ScBi3O4Se2 (Amm2, #38) by LDA (remark: doubtful: it includes the strain energy of another functional's geometry) -> formation enthalpy -1.62 eV per atom
orthorhombic germanium monoselenide, isolated sheet, 2 layers thick by HSE03 -> E_vac − E_VBM 4.76 eV; vs observed: GeSe (orthorhombic layered, Pnma): ionisation energy 5.48 eV (XPS)
Ga2CO (R3m, #160) by MACE-MPA-0 (machine-learned potential) -> formation enthalpy -0.53 eV per atom
Au2In3Sn (R3m, #160) by PBE -> density of states within about 0.2 eV of the Fermi energy 0.389 states/eV per atom
Fe4Ni(0 0 1) surface (I4/mmm, #139), film 14.2 angstroms in thickness by revPBE (remark: doubtful: it includes the strain energy of another functional's geometry) -> γ_surf 2.58 J m⁻²
lutetium scandate(11-20) surface (P3m1, #156), film 6.9 angstroms in thickness by LDA -> E_vac − E_VBM 5.04 eV
AlGa3P4 (P-43m), neutral Al-on-P antisite, 32-atom cell by PBEsol -> average displacement of first-nearest-neighbor atoms away from the defect site 0.113 Å, maximum host-atom displacement 0.161 Å
MnP-type nickel monosilicide (Pnma, #62) by PBEsol -> unit-cell parameter a 5.081 Å, unit-cell parameter b 3.376 Å, length of lattice vector c 5.506 Å, D_calc 6.103 g cm⁻³, average nearest-neighbour interatomic distance 2.264 Å, minimum atomic pair distance r_min 2.264 Å; vs observed: a = 5.186, b = 3.331 Å (orthorhombic Pnma, Pnma setting, powder XRD, on the paper's own axes), density 5.99 g/cm³
KBBF (KBe2BO3F2) (R32, #155), neutral boron vacancy defect, 36-atom cell, chemical potentials of the pure elements by PBE -> ΔEf 11.37 eV
Ga5PAs2Sb2(11-20) surface (R3m, #160), film 4.1 angstroms in thickness by r2SCAN -> EA 3.75 eV
KNaLi6Pb2O8 (P1, #1), neutral lead vacancy defect (site 1 of 2), 36-atom supercell by r2SCAN -> total magnetic moment per cell 4 μ_B, maximum spin magnetic moment on a single atom 0.761 μ_B
CoPdNi (P3m1, #156) by PET-OMat-S (machine-learned potential) -> single-crystal elastic constant C44 69.62 GPa
Li2Sr2CTe (Pmn2_1, #31) by LDA (remark: doubtful: it includes the strain energy of another functional's geometry) -> formation enthalpy -0.36 eV per atom
CsKF2 (P4/mmm, #123) by B3LYP -> calculated band gap Eg 7.15 eV
body-centered cubic potassium metal(0 0 1) surface, film 5.2 angstroms in thickness by PBEsol (remark: doubtful) -> density of states within about 0.2 eV of the Fermi energy 0.893 states/eV per atom
Mo3NbS4Se4 (P3m1, #156), substitutional iodine impurity at the selenium site (site 1 of 4), 1-in-12 replacement by PBE+D3(BJ) -> unit-cell parameter a 3.257 Å, length of lattice vector c 24.58 Å, mean dopant–neighbour distance over the 3 closest atoms 2.749 Å, atomic volume change ΔΩ/Ω0 0.410 %
Na3Ta2NbO9 (P-3m1, #164) by MACE-MPA-0 (machine-learned potential) -> average volume per atom 12.7 A^3/atom
K4BePAs(11-20) surface (R3m, #160), film 14.2 angstroms in thickness by PBE -> EA 2.30 eV
Ta2NbCN2 (Amm2), (010) surface, 9.2 Å film by PBEsol -> work function φ 4.35 eV
normal spinel magnesium gallate by PBEsol (remark: doubtful: it includes the strain energy of another functional's geometry) -> formation enthalpy -2.25 eV per atom
PdNiGe2 (Pmc2_1, #26) by PBEsol -> unit-cell parameter a 3.453 Å, unit-cell parameter b 6.009 Å, length of lattice vector c 5.567 Å, D_calc 8.924 g cm⁻³, average nearest-neighbour interatomic distance 2.392 Å, minimum atomic pair distance r_min 2.364 Å
InGaS3 (R3c, #161) by PET-OMat-S+D3(BJ) (machine-learned potential) -> formation enthalpy -0.64 eV per atom
RbKCl2 (P4/mmm), Sr substituting for K, 1 in 8 by AM05 (remark: doubtful: the moment doesn't fit the electron count, so bands are partly filled on this k-mesh) -> total magnetic moment per cell 0.750 μ_B, maximum spin magnetic moment on a single atom 0.148 μ_B
O1-lithium titanium disulfide(10-10) surface, film 8.8 angstroms in thickness by PBEsol -> average nearest-neighbour interatomic distance 2.398 Å, separation of the film's two opposite outermost atomic planes 7.835 Å, minimum atomic pair distance r_min 2.279 Å
GeHf2O6 (C222, #21) by PBE -> effective mass of electrons 0.63 m_0
Sn3GeTe4 (R3m, #160), neutral interstitial oxygen, 32-atom supercell by PBEsol -> maximum host-atom displacement 0.456 Å
WMoN2 (Pnnm), (100) surface, 4.9 Å film by PBEsol (remark: doubtful: it includes the strain energy of another functional's geometry) -> γ_surf 2.17 J m⁻²
Ga5PAs4(11-20) surface (R3m, #160), film 8.1 angstroms in thickness by LDA (remark: doubtful: it includes the strain energy of another functional's geometry) -> γ_surf 0.80 J m⁻²
K3NaIn4Te8 (P422, #89) by PBEsol -> calculated band gap Eg 0.79 eV
Al2TeSe, neutral tellurium-on-selenium antisite defect in a sheet, 36-atom supercell by PBEsol (remark: doubtful) -> EA 3.71 eV
Ni2GeSi (P2_1, #4) by PBE -> calculated band gap Eg 0.00 eV
α-B (R-3m), (0001) surface, 4.2 Å film by r2SCAN -> calculated band gap Eg 0.00 eV; vs observed: bulk B (phase not stated): band gap 1.6 eV (298 K, indirect)